Calculated properties

| compound | space group | system | functional | remark | computed band gap [eV] | lab value |
|---|---|---|---|---|---|---|
| FeCo2Ru5 | Cmmm | cell parameters taken from FeCo2Ni5 | PBEsol | - | 0.00 | - |
| C5H5FIN | P2_1/m | at 3 gigapascals | LDA | - | 1.80 | - |
| VNbO5 | P4/nmm | uniaxial strain ε = +1.5% along [100] | LDA | - | 1.26 | - |
| TaCu | Cmcm | - | HSE06 | - | 0.00 | - |
| Au2ScInS4 | P222_1 | cell parameters taken from Ag2ScInS4 | HSE06 | - | 2.16 | - |
| ScSb | P6_3/mmc | wurtzite starting geometry | r2SCAN | - | 0.00 | - |
| AuAg2Sn3 | P6_3/mmc | cell parameters taken from AuCu2Sn3 | MS2 | - | 0.00 | - |
| CdSn2O2I2 | C2/m | cell parameters taken from CdSn2O2Br2 | DD-r2SCANH | - | 2.20 | - |
| Ru8Co | I4/mmm | - | GAM | - | 0.00 | - |
| LiNCO | R-3 | - | HSE06 | - | 6.57 | - |
| Au7Pt | I4/mmm | - | HSE06 | - | 0.00 | - |
| C8H18As2O4 | C2/m | at 1 GPa | DD-RSH-CAM | - | 7.60 | - |
| La5Cd2Sn | I4/mcm | biaxial ε∥ = -1.2%, (001) plane | PBEsol | - | 0.00 | - |
| Au6Si2O7 | P2/c | - | PBEsol | - | 0.00 | - |
| gamma-nitrogen (N) | - | - | r2SCAN50 | - | 13.06 | N2 (Pa-3): optical gap = 8.5 eV (film, 6 K, VUV absorption) |
| Pb4S3Se | Pmm2 | - | HSE06 | - | 1.48 | - |
| SiC2N4 | Pn-3m | +3% biaxial strain in the (001) plane | DSH | doubtful: the step to a band edge, which was taken from another method's bands, may not hold here | 7.49 | - |
| GaSF | P3m1 | at 0.5 gigapascals | rVV10 | - | 2.75 | - |
| C7H7BrN2O | P-1 | - | HSE06+D3(BJ) | - | 3.52 | - |
| CaGa2Se2Te2 | Cccm | - | r2SCAN | - | 1.29 | - |
| VTi4S6Se4 | P3m1 | on the lattice of VSn4S6Se4 | HISS | - | 0.00 | - |
| MnFe5Ga4 | P4/mmm | - | HSE06 | doubtful: the cell isn't fully relaxed | 0.00 | - |
| PtHgF6 | R-3 | uniaxial strain ε = -0.8% along [0001] | HSE06 | - | 3.68 | - |
| USbAsO6 | - | sheet, biaxial in-plane strain ε = +1% | HISS | - | 4.62 | - |
| MoW5Ir4Ni2 | Cm | - | LDA | - | 0.00 | - |
| Ag3Cu | Pmmn | - | r2SCAN | - | 0.00 | - |
| Cd2SnGeAs4 | Fmm2 | - | TM | - | 0.00 | - |
| MgZnSe2 | Fdd2 | - | HSE06 | - | 3.00 | - |
| MgCd2Hg2Se5 | C2/m | - | OFR2 | - | 0.00 | - |
| Rb2AgTlF6 | C2/m | -2% uniaxial strain along [100] | HSE06 | - | 2.67 | - |
| SrPbSn2O6 | P4_2/mcm | - | DD-r2SCANH | - | 3.76 | - |
| ZrTe2 | R-3m | - | r2SCAN+rVV10 | - | 0.00 | - |